Calculated properties

Calculations on a Ga-for-Al substitution (Ga(Al)) (9-fold site) in PdAl₅ (I4/mcm) (site fraction 1/40) with PET-MAD-S 1.6 (machine-learned potential) yield a substitutional energy of 0.08 eV.
With DFT-HSE06, we obtain for the ordered PbS₀.₄Se₀.₂Te₀.₄(010) surface (C2/m) (8.7 Å thin film) an average nearest-neighbour interatomic distance of 2.830 Å, a slab thickness between the outermost nuclei of 7.279 Å and a min. internuclear distance of 2.719 Å.
Calculations on ordered BaCu₂Te₀.₂₅Se₁.₇₅ (Pm) with DFT-PBEsol yield an electron effective mass m* of 0.14 m₀.
Calculations on Tl₂In₂ZrTe₄ (P-1) with DFT-r2SCAN yield a lattice parameter along the a axis of 4.316 Å, a lattice parameter b of 7.642 Å, a cell length c of 9.907 Å, a crystal density of 6.783 g/cc, an average nearest-neighbour interatomic distance of 3.028 Å and a mean interatomic distance between thallium and its 4 nearest neighbouring atoms of 3.340 Å.
With DFT-HSE06, we obtain for the InBiTe(010) surface (Pnma) (6.7 Å thin film) an E_vac − E_VBM of 4.60 eV.
With DFT (LDA), we obtain for the Y₅PtZn₄(110) surface (P4/mmm) (5.0 Å thin film) a density of states within about 0.2 eV of the Fermi energy of 1.254 states/eV per atom.
With PET-OMat-S (machine-learned potential), we obtain for the (11-20) surface of AlNbC2 (R-3m) (9.3 Å film) a specific surface energy of 2.42 J/m².
Calculations on NbRh₂Al (P4/mmm) with DFT-r2SCAN yield a density of states within about 0.4 eV of the Fermi energy of 0.509 states/eV per atom.
Calculations on the (110) surface of InSnI3 (C2/m) (17.2 Å film) with DFT-r2SCAN yield a specific surface energy of 0.11 J/m².
Calculations on a Lu-for-Y substitution (Lu(Y)) (next to 2 Al, 10 Y and 1 Zn) in Y₈ZnAl₂ (P-1) (site fraction 1/24) with PET-OMAD-S (machine-learned potential) yield a substitutional energy of 0.31 eV.
Calculations on the FeCo₄(101) surface (I4/m) (7.6 Å thin film) with DFT-r2SCAN yield a magnetization M of 2.13 μ_B/atom.
With N12, we obtain for an As-for-Te substitution (As(Te)) in Cu₂ZnSnSe₃Te (Cm) (site fraction 1/4) a density of states within about 0.4 eV of the Fermi energy of 0.275 states/eV per atom.
With DFT-PBEsol, we obtain for a neutral In vacancy (V(In)) (next to 2 N) in In₃NSb₂ (I-4m2) (30-atom host supercell) a density of states within about 0.4 eV of the Fermi energy of 0.302 states/eV per atom.
With DFT-HSE06, we obtain for a neutral Hf vacancy (next to 6 N) in Hf3AlCN (P-3m1) (48-atom cell, from the pure elements) (remark: doubtful: it includes the strain energy of another functional's geometry) a defect formation enthalpy ΔH_f of 2.45 eV.
Calculations on V substituting for Ta in TaSnPtS6 (P1) (1 in 4) with optB88-vdW (remark: doubtful: the cells may differ in a second way, such as a distortion that only some of them made, so their differences needn't come from the stated change) yield a density of states within about 0.4 eV of the Fermi energy of 0.258 states/eV per atom.
With DFT-PBEsol, we obtain for the B31 RhGe(001) surface (12.9 Å thin film) a specific surface energy of 1.80 J/m².
Calculations on a neutral Sc vacancy (V(Sc)) (site 1 of 2) in ordered Sc₀.₆₂₅In₀.₃₇₅N (Pmmm) (pure-element reservoirs, 32-atom supercell) with DFT-r2SCAN yield a defect formation enthalpy ΔH_f of 9.76 eV.
Calculations on a neutral Mg vacancy (V(Mg)) (site 4 of 5) in Mg₁₂RhIn₃ (P4/mmm) (32-atom host supercell) with vdW-DF-cx yield a density of states within about 0.4 eV of the Fermi energy of 0.436 states/eV per atom.
Calculations on ScAg₂InO₄ (P-3m1) with DFT-PBEsol yield an electron effective mass m* of 0.38 m₀.
Calculations on an Al-for-Si substitution (Al(Si)) (site 3 of 6) in ordered Ge₀.₂₅Si₀.₇₅ (P3m1) (site fraction 1/24) with PET-OMat-S (machine-learned potential) yield a substitutional energy of 0.63 eV.
With DFT-PBEsol, we obtain for Li4MgZnCd2As4 (I-42m) an electron effective mass m* of 0.06 m₀.
Calculations on SrIrNiSb₂ (P4/nmm) with DFT-HSE06 yield a theoretical band gap of 0.00 eV.
Calculations on Fe₃Ga (I4/mmm) with DFT-PBEsol yield a bulk elastic modulus of 204 GPa.
Calculations on an Y-for-Sc substitution (Y(Sc)) in Sc₂Pd₈Te (P4/mmm) (site fraction 1/6) with DFT-HSE06 yield a density of states within about 0.4 eV of the Fermi energy of 0.213 states/eV per atom.
With DFT-PBEsol, we obtain for the HfCu₂Al(10-10) surface (P6₃/mmc) (10.8 Å thin film) a specific surface energy of 2.53 J/m².
Calculations on the Pt₄Ni₄Ga(100) surface (I4/mmm) (7.8 Å thin film) with DFT-HSE06 (remark: doubtful) yield a work function φ of 4.42 eV.
Calculations on the MoCo₂Al(110) surface (P4/mmm) (7.6 Å thin film) with MS1 yield a work function φ of 4.62 eV.
With HSE06+D3(BJ), we obtain for In₅GaTeSe₅ (P3m1) a theoretical maximum bandgap in the neighbourhood of the Fermi energy of 0.895 eV and a theoretical ε(lowest unoccupied) − ε(highest occupied) of 0.895 eV.
With OFR2, we obtain for the TaPt₂(001) surface (I4/mmm) (12.6 Å thin film) a theoretical band gap of 0.00 eV.
Calculations on Ru₂NiCu₅ (P3m1) with vdW-DF2 yield a theoretical band gap of 0.00 eV.
Calculations on neutral Cu on the Sc site (Cu(Sc)) in YSc₂Cu (Cmcm) (32-atom host supercell) with DFT-r2SCAN yield a density of states within about 0.4 eV of the Fermi energy of 1.006 states/eV per atom.
Experiment gives CoSb (P63/mmc) a volume of 17.03 Å³/atom (diffraction). With DFT-r2SCAN, we obtain for NiAs-type CoSb a volume per atom of 16.5 Å3/atom.